* barium dioxide (BaO2) in Cmcm, orthorhombic: r2SCAN volume 20.5 Å³ per atom [observed: BaO2 (I4/mmm): volume = 16.52 Å³/atom (diffraction)]
* LaPbS2F in P4/nmm, tetragonal: PBEsol volume 23.4 Å³ per atom